orthorhombic Ag2S (silver sulfide) (space group No. 63) was studied in r²SCAN (remark: doubtful: it relaxed to a cell whose proportions differ from the given one's by over 8%), where its ΔHf equals -0.14 eV/atom. Measurements on Ag2S (α) find a formation enthalpy of -33 kJ/mol (298.15 K).
Within MACE-MPA-0 (machine-learned potential), monoclinic Ag3CsS2 (space group No. 12) is found to have a ΔHf of -0.40 eV/atom.
orthorhombic AlAgLi2N2 (space group No. 31) was studied in PET-OMat-S (machine-learned potential), where its ΔHf equals -0.45 eV/atom.
2H-tantalum disulfide was studied in PET-MAD-S 1.6 (machine-learned potential) (remark: doubtful: it includes the strain energy of another functional's geometry), where its ΔHf equals -1.21 eV/atom. When it is measured, the formation enthalpy is -354 kJ/mol, or -1.223 eV/atom (powder, Kubaschewski's thermochemical tables).
monoclinic Pb5Se3Te2 (space group No. 12) was studied in MACE-MPA-0 (machine-learned potential), where its ΔHf equals -0.51 eV/atom.
hexagonal CaFCl (space group No. 194) was studied in revPBE (remark: doubtful: it includes the strain energy of another functional's geometry), where its ΔHf equals -2.98 eV/atom.
tetragonal InScY2N4 (space group No. 99) was studied in PBEsol, where its ΔHf equals -1.38 eV/atom.
monoclinic MoNbAs2 (space group No. 11) was studied in PW91 (remark: doubtful: it includes the strain energy of another functional's geometry), where its ΔHf equals -0.43 eV/atom.
Within PET-OMAD-S+D3(BJ) (machine-learned potential), trigonal Sn3Mg4SiN8 (space group No. 156) is found to have a ΔHf of -0.60 eV/atom.
Within PBEsol, trigonal NbTaN2 (space group No. 164) (remark: doubtful: it includes the strain energy of another functional's geometry) is found to have a ΔHf of -1.39 eV/atom.
monoclinic IrTeSe (space group No. 8) was studied in LDA (remark: doubtful: it includes the strain energy of another functional's geometry), where its ΔHf equals -0.26 eV/atom.
Within revPBE, orthorhombic GaIn2P2As (space group No. 44) (remark: doubtful: it includes the strain energy of another functional's geometry) is found to have a ΔHf of -0.27 eV/atom.
monoclinic Al2GaP2As (space group No. 8) was studied in MACE-MPA-0 (machine-learned potential), where its ΔHf equals -0.52 eV/atom.
Within vdW-DF2, hexagonal Zn6La2Ge3 (space group No. 189) is found to have a ΔHf of -0.38 eV/atom.
An ultrathin sheet of monoclinic MoSeS (molybdenum sulfide selenide) (space group No. 12) (1 monolayer) was studied in PBE+D3(BJ), where its ΔHf equals -0.75 eV/atom.
Within PBEsol, Sn4Se7S (space group P1) is found to have a ΔHf of -0.27 eV/atom.
orthorhombic LiSi2N3 (space group No. 36) was studied in PET-OMat-S (machine-learned potential), where its ΔHf equals -1.21 eV/atom.
trigonal SnTaS2Se2 (space group No. 156) was studied in rev-vdW-DF2, where its ΔHf equals -0.63 eV/atom.
CuCrBr4 (space group P2/m) was studied in r2SCAN+rVV10, where its ΔHf equals -0.98 eV/atom.
Within PBEsol, orthorhombic Al2Ti2CN (space group No. 44) is found to have a ΔHf of -0.59 eV/atom.
Within PBE+D3(BJ), orthorhombic tridymite (silica) (space group No. 20) (remark: doubtful: it includes the strain energy of another functional's geometry) is found to have a ΔHf of -2.81 eV/atom. Measurements on SiO2 (cristobalite) find a formation enthalpy of -909.5 kJ/mol (298 K).
SnGeSi14 (space group Amm2) was studied in PET-MAD-S 1.6 (machine-learned potential), where its ΔHf equals 0.04 eV/atom.
Within PBE+D3(BJ), trigonal Ga3Al5Te2Se3S3 (space group No. 156) is found to have a ΔHf of -0.57 eV/atom.
Within r²SCAN, orthorhombic Cd4Se2STe (space group No. 25) is found to have a ΔHf of -0.70 eV/atom.